Computed values

We ran DFT-PBEsol on strontium hydride chloride (P4/nmm, no. 129) and found that its V/N is 18.9 A^3/atom. Experiment gives it a volume of 19.55 Å³/atom (diffraction).
We ran GW (G₀W₀@PBEsol) on loellingite iron diarsenide (-1.5% uniaxial strain parallel to [100]) and found that its calculated minimum direct energy gap is 0.663 eV.
We ran HSEsol on delafossite CuInO2 (R-3m) (at 6 GPa) and found that its calculated energy band gap is 1.89 eV.
When Au2AgSn (P-6m2, no. 187) is calculated with DFT-r2SCAN, the ΔEf is 0.00 eV per atom.
When NbSiAs (P4/nmm, no. 129) is calculated with DFT-r2SCAN, the near-Fermi-level density of states (DOS, window half-width ≈ 0.2 eV) is 0.184 states/eV per atom, the direction-averaged Drude plasma frequency is 2.143 eV, the in-plane Drude plasma frequency is 2.206 eV, the c-axis Drude plasma frequency is 2.010 eV, the orientation-averaged ρλ product is 50.70 10⁻¹⁶ Ω m² and the in-plane ρλ product is 46.91 10⁻¹⁶ Ω m².
We ran Vashishta (force field) on 3C-SiC (F-43m) (+3.6% shear strain between [001] and [110]) and found that its strain-induced change in total energy is 5.718 meV/atom and its tangential stress is 4.907 GPa.
We ran DFT-PBEsol on CsAu3Te2 (P-3m1) and found that its stiffness matrix element C13 is 11.04 GPa, its stiffness matrix element C33 is 11.26 GPa, its stiffness matrix element C44 is 12.51 GPa, its isotropic Poisson ratio (VRH) is 0.307, its longitudinal sound velocity vl (polycrystalline) is 1.531 km/s and its polycrystalline shear wave velocity is 0.808 km/s.
We ran optB88-vdW on L12 Pt3Sn (Pm-3m) (at 9 GPa) and found that its calculated energy band gap is 0.00 eV.